DFT results

Zr2MoIn (No. 123); DFT (r2SCAN); logarithmic mean energy of the phonons that couple in r2SCAN: 13.8 meV; London penetration depth without defects in r2SCAN: 63 nm; coherence length without defects in r2SCAN: 318 nm; spread of the superconducting gap over the Fermi surface in r2SCAN: 103 %; product of λ and the phonons' mean square energy in r2SCAN: 136 meV²
Mn8Co (I4/mmm); DFT (r2SCAN); density: 6.54 g/cm³; energy above competing phases: 34 meV/atom; cohesive energy: 3.44 eV/atom; states at Fermi level: 0.73 per eV per atom
rock-salt HfN (No. 225); DFT (r2SCAN); shear modulus: 164.3 GPa; Young's modulus: 413 GPa; vs observed: shear modulus = 174 GPa (rock salt), Young's modulus = 530 GPa (fcc)
perovskite TlCrO3; hybrid DFT (HSE06); net moment: 0.00 μB/atom
FeRh3Al4 (No. 229); DFT (r2SCAN); density: 7.67 g/cm³; energy above competing phases: 25 meV/atom; cohesive energy: 5.33 eV/atom; states at Fermi level: 0.23 per eV per atom
ZrTa3C4 (R-3m); DFT (r2SCAN); shear modulus: 221 GPa; Young's modulus: 535 GPa
BiInTe (No. 164); r2SCAN+rVV10; energy of formation: -0.27 eV/atom
Ti3PdO (I4/mcm); DFT (r2SCAN); density: 6.47 g/cm³; energy above competing phases: 20 meV/atom; cohesive energy: 5.61 eV/atom; states at Fermi level: 0.67 per eV per atom
LaRhHg (No. 63); DFT (r2SCAN); volume: 23.5 Å³/atom
Sc2S3 (C2/m); DFT (r2SCAN); energy of formation: -2.19 eV/atom; vs observed: Sc2S3 (Fddd): formation enthalpy = -2.4284 eV/atom (298 K)
Ti5Te4 (No. 87); DFT (r2SCAN); bulk modulus: 41 GPa
KBPO4F (No. 9), (1 1 -2) facet; DFT (r2SCAN); surface energy: 0.67 J/m2
CaAgF5 (No. 2); DFT (r2SCAN); volume: 15.7 Å³/atom
K2SiP2 (No. 72); LAK; energy of formation: -0.63 eV/atom
NaPF6 (No. 225); AFQMC on the volume (with the RPA's size correction); volume by AFQMC: 14.83 Å³ per atom; correction by AFQMC to the volume: 1.6 %; vs observed: volume = 13.79 Å³/atom (diffraction)
SrMn4O8 (No. 14); hybrid DFT (HSE06); energy of formation: -2.02 eV/atom